formula & space group & system & theory & remark & result & lab value \\
\hline
K$_3$InI$_4$ & #139 & under uniaxial strain of +3% in the [100] direction, other dimensions fixed & r²SCAN & - & average high-frequency dielectric constant 3.472; mean long-wavelength refractive index 1.863 & - \\
CrRh$_4$ & #139 & - & MACE-MPA-0 (machine-learned potential) & - & isotropic shear modulus μ (Hill approximation) 132.1 GPa; Hill Young's modulus E$_H$ 336.9 GPa; elastic stiffness c11 446.1 GPa; elastic stiffness c12 112.8 GPa; elastic stiffness c13 185.5 GPa; elastic stiffness c33 387.8 GPa & - \\
Al$_4$PNSb$_2$ & #115 & - & HSE & - & elastic stiffness c44 49.83 GPa; Poisson's ratio (Hill) 0.272; polycrystalline P-wave velocity 5.880 km/s; polycrystalline transverse sound velocity 3.290 km/s; elastic-constant Debye temperature T$_D$ 396.3 K & - \\
ZnNbCu$_4$ & #216 & - & vdW-DF-cx & - & average volume per atom 13.0 Å³/atom & - \\
Al$_3$PAsSb & #21 & -3% uniaxial strain parallel to [010] & PET-OMat-S (machine-learned potential) & - & average volume per atom 24.4 Å³/atom & - \\
CaPtN & #123 & - & GGA-PBEsol & doubtful & electron-phonon coupling parameter 0.133 & - \\
Cu4SnSiS6 & Cm & -1.2% biaxial strain in the (001) plane & HSE & - & theoretical E$_{gap}$ 1.51 eV & unstrained Cu2Sn0.5Si0.5S3 (alloy, Cc): band gap 1.4 eV \\
LiZrPtIn & #216 & - & r²SCAN & - & electron band mass 1.29 m0 & - \\